First-principles data

compound & space group & case & observed & theory & remark & result \\
\hline
orthorhombic BaIr$_{2}$Ga$_{2}$ & Fddd & - & - & r2SCAN & - & formation energy -0.65 eV/atom \\
Tl2CdSnS4 & I-42m & - & - & r2SCAN+rVV10 & - & bulk modulus B 34 GPa \\
cubic RhSn & P2$_{1}$3 & - & volume 16.92 Å³/atom (diffraction) & r2SCAN & - & V/N 17.1 A^3/atom \\
Ba3NiO4 & R-3 & - & - & r2SCAN+U & - & bulk modulus B 77 GPa \\
Cu2GaBSe4 & I-4 & - & - & HSE06 & - & theoretical band gap 2.12 eV \\
CaH4P2O8 & P-1 & (1-10) surface & - & r2SCAN+rVV10 & - & specific surface energy 0.57 J m⁻² \\
cubic DyYFe$_{4}$ & F$\bar{4}$3m & - & - & r2SCAN & 4f levels left out & theoretical band gap 0.00 eV \\
Gd4AsSe3 & R-3m & gap: HSE06, wavelength: 365, period: 100, width: 30, height: 150 & - & Meep, on r2SCAN & - & wire-grid extinction ratio (ER) at λ = 365 nm 10.4 dB; 365 nm transmittance as a wire-grid polarizer 75 % \\
monoclinic Ag$_{2}$ZnSiO$_{4}$ & Pc & - & - & HSE06 & - & static k value 9.3 \\
monoclinic Ag$_{2}$ZrF$_{7}$ & C2/c & - & - & r2SCAN+rVV10 & - & bulk modulus B 89 GPa \\
MgTi4N5 & Immm & - & - & r2SCAN, from the optical spectrum & - & ω$_{p}$,intra 5.10 eV \\
CaAl2O4 & P21 & - & - & r2SCAN+rVV10 & - & bulk modulus B 84 GPa \\
orthorhombic CaZrO3 & Pnma & - & - & G0W0 with spin-orbit coupling & - & theoretical band gap 6.26 eV \\
rhombohedral Li$_{3}$ScIn$_{4}$ & R$\bar{3}$m & (01$\bar{1}$8) surface plane & - & r2SCAN & - & specific surface energy 0.75 J m⁻² \\
cubic CuFeCr$_{4}$Se$_{8}$ & F$\bar{4}$3m & - & - & r2SCAN & - & V/N 20.4 A^3/atom \\
tetragonal nickel niobate (NiNb$_{2}$O$_{6}$) & P4$_{2}$/mnm & - & NiNb2O6 (Pbcn): volume 11.16 Å³/atom (diffraction) & r2SCAN & - & V/N 11.3 A^3/atom \\
hexagonal BaSnGe$_{3}$O$_{9}$ & P$\bar{6}$c2 & gap: HSE06, wavelength: 589, thickness: 500 & - & r2SCAN with independent particles and HSE06's gap, where absorption reaches 1 per μm & by direct transitions alone, 0.73 eV above the indirect gap & photon energy at which the absorption coefficient reaches 1 μm⁻¹ 5.69 eV \\
CuAl2Se3I & P1 & temperature: 300 & - & Boltzmann equation in r2SCAN & - & isotropic average of the lattice thermal conductivity tensor at 300 K (Boltzmann transport, r2SCAN meta-GGA) 1.74 W/mK; lattice thermal conductivity along the least conductive direction at 300 K (r2SCAN) 1.31 W/mK; ratio of the largest to the smallest principal lattice thermal conductivity at 300 K calculated with r2SCAN 1.67; r2SCAN average phonon linewidth-to-frequency ratio at 300 K 2.8 %; wave-like tunneling fraction of the lattice thermal conductivity at 300 K from the Boltzmann transport equation with r2SCAN 5.52 % \\
rhombohedral CdInSbS & R3m & - & - & r2SCAN+rVV10 & - & shear modulus G 19 GPa; Young's modulus of elasticity 51 GPa \\
Li11ZrSb5 & Cm & - & - & r2SCAN & - & shear modulus G 23 GPa; Young's modulus of elasticity 56 GPa \\
monoclinic Zn$_{2}$TeS & Cm & - & - & r2SCAN+rVV10 & - & formation energy -0.71 eV/atom \\
TaV2C & P4/nmm & - & - & PBEsol & - & theoretical band gap 0.00 eV \\
rhombohedral CdAlSbTe & R3m & - & - & r2SCAN, on the structure from HSEsol, of the electrons alone, at long wavelengths & - & refractive index from the r2SCAN meta-GGA 2.982; Δn (r2SCAN) 0.054 \\
monoclinic CsSb$_{2}$F$_{7}$ & C2/c & - & - & r2SCAN+rVV10 & - & D$_{calc}$ 4.88 g/cm^3; energy relative to the most stable decomposition products -10 meV/atom; cohesion energy 3.96 eV/atom \\